Computed values

## Cu2Fe3S3 [I-4m2], double counting: fixed, bands: pbesol, kelvin: 600
PBEsol+DMFT at 600 K with a fixed double counting results
magnetic ions' share of the states at the poorer edge of the gap by DMFT, taken as 0 if there is no gap or a wide band sets it: 0.00 %
mean lasting moment of the Fe atoms by DMFT: 2.72 μB

## AgInSe2 [R-3m]
r2SCAN+rVV10 results
volume: 22.2 Å³ per atom
experiment: AgInSe2 (I-42d): volume 27.27 Å³/atom (diffraction)

## FeF3 [Pmma]
r2SCAN+U results
shear modulus: 30 GPa
Young's modulus: 75 GPa

## Ba3Sn2As4 [P2/m]
r²SCAN results
formation energy: -0.97 eV per atom

## Ni2Cu3Bi3 [P4/mmm]
r2SCAN+rVV10 results
density: 10.29 g/cm³
energy above competing phases: 234 meV/atom
cohesive energy: 3.50 eV/atom
states at Fermi level: 0.56 per eV per atom

## Cu3GdO3 [#13]
r2SCAN+rVV10 results
formation energy: -1.64 eV per atom

## cuprous telluride [#63]
r2SCAN+rVV10 results
density: 7.28 g/cm³
cohesive energy: 3.56 eV/atom
states at Fermi level: 0.408 per eV per atom
experiment: Cu2Te (hexagonal, P6/mmm): density 7.34 g/cm³; Cu2Te (phase not stated): cohesive energy 3.18 eV per atom (heats of formation)

## In4YN5 [#4]
r²SCAN results
net magnetic moment: 0.00 μB per atom

## Mn3CuF8 [#1]
r2SCAN+U results
formation energy: -2.66 eV per atom

## WSnSe5 [#1]
r2SCAN+rVV10 results
density: 6.64 g/cm³
energy above competing phases: 29 meV/atom
cohesive energy: 4.05 eV/atom
states at Fermi level: 0.03 per eV per atom

## Zn3Ti2Si [#10]
r²SCAN results
largest atomic moment: 0.58 μB
magnetisation: 0.00 T
size of the spin polarisation at Fermi level: 0.00 %
lead of parallel spins over the best other order: -10 meV per magnetic atom

## Cr2Ga3Si [Cmcm]
r²SCAN results
volume: 15.6 Å³ per atom

## TlPd5Co2As2 [#139]
r²SCAN results
net magnetic moment: 0.00 μB per atom

## N2H8Rb3Al4TaF22 [#1]
HSE06 results
volume: 12.5 Å³ per atom

## BeHgCu2O5 [#3]
r2SCAN+rVV10 results
volume: 10.7 Å³ per atom

## rock-salt AlSb [Fm-3m], no spin
r2SCAN+rVV10 results
formation energy: 0.03 eV per atom
experiment: AlSb (zincblende, F-43m): formation enthalpy -50.4 kJ/mol, or -0.261 eV/atom (298.15 K)

## Rh2NiSb3 [#12]
r2SCAN+rVV10 results
formation energy: -0.43 eV per atom

## In2PdSe4 [#164]
r2SCAN+rVV10 results
net magnetic moment: 0.00 μB per atom

## Y3ScSi3 [P63/mcm]
r²SCAN results
volume: 26.4 Å³ per atom

## La2Sr3Sb4 [#4]
r²SCAN results
net magnetic moment: 0.00 μB per atom

## NbTi2O5 [#2]
r2SCAN+U results
calculated least direct gap: 0.74 eV

## Ti3AlDyCa3O12 [#7]
B3LYP results
remark: 4f moments left out
net magnetic moment: 0.00 μB per atom

## lithium gallium oxide [#36], no spin
r2SCAN+U results
formation energy: -2.22 eV per atom

## Au2PtO5 [#65]
r²SCAN results
density: 9.98 g/cm³
energy above competing phases: 82 meV/atom
cohesive energy: 3.58 eV/atom

## HfTi2N4 [P4122]
r²SCAN results
calculated least direct gap: 0.71 eV

## Li6ZnV3O3H6F23 [R3]
HSE06 results
calculated band gap: 5.81 eV

## HgAsO3 [P-31m]
r2SCAN+rVV10 results
density: 6.91 g/cm³
energy above competing phases: -8 meV/atom
cohesive energy: 3.56 eV/atom

## PdNiO3 [#65], double counting: following, bands: r2scan, kelvin: 600
r2SCAN+DMFT at 600 K, paramagnetic results
paramagnet's gap by DMFT: 0.0 eV
paramagnet's largest lasting local moment along one axis by DMFT: 0.72 μB
largest instantaneous local moment along one axis by DMFT: 1.27 μB

## magnesite (magnesium carbonate)
r2SCAN+rVV10 results
net magnetic moment: 0.00 μB per atom

## LiBa4LaIr2O12 [R-3m]
r²SCAN results
density: 7.16 g/cm³
energy above competing phases: -34 meV/atom
cohesive energy: 5.40 eV/atom

## CrReO4 [P2/c]
r2SCAN+U results
formation energy: -2.00 eV per atom

## delafossite copper(I) chromite
r2SCAN+U+rVV10 results
net magnetic moment: 0.00 μB per atom